First-principles data

Q: What does HSE06 give for SnNaAs in #156?
A: The volume per atom is 27.6 Å³/atom.

Q: What does MACE-MPA-0+D3(BJ) (machine-learned potential) give for Cs2GeP2 in #72?
A: The volume per atom is 32.8 Å³/atom.

Q: What does r2SCAN give for LaAlF6 in Fm-3m?
A: The volume per atom is 17.7 Å³/atom.

Q: What does r2SCAN+D3(BJ) give for Al5P3Sb2 in #160?
A: The volume per atom is 23.5 Å³/atom.

Experimentally, unstrained TiSi2 (Fddd) has a volume of 14.14 Å³/atom (diffraction).
Q: What does TM give for C54 TiSi2 in #70 (uniaxial [100] strain of +1.2%)?
A: The volume per atom is 13.9 Å³/atom.

Task: estimate the rVV10 result for Pt3SO5 in #146.
Answer: volume per atom 13.3 Å³/atom

Task: estimate the r2SCAN result for Ga3AlN3Sb in R3m.
Answer: volume per atom 14.8 Å³/atom

Q: What does r2SCAN give for AlIn6P5As2 in #160?
A: The volume per atom is 25.7 Å³/atom.

Q: What does PET-OMAD-S (machine-learned potential) give for Al5N2As2Sb in #160?
A: The volume per atom is 18.1 Å³/atom.

Q: What does PET-OMat-S (machine-learned potential) give for LiInO2 in I41/amd?
A: The volume per atom is 11.4 Å³/atom.

Task: estimate the r2SCAN result for GeSi7 in #38.
Answer: volume per atom 20.4 Å³/atom

Task: estimate the r2SCAN-L result for GaAlAg4Pd4 in #65.
Answer: volume per atom 15.9 Å³/atom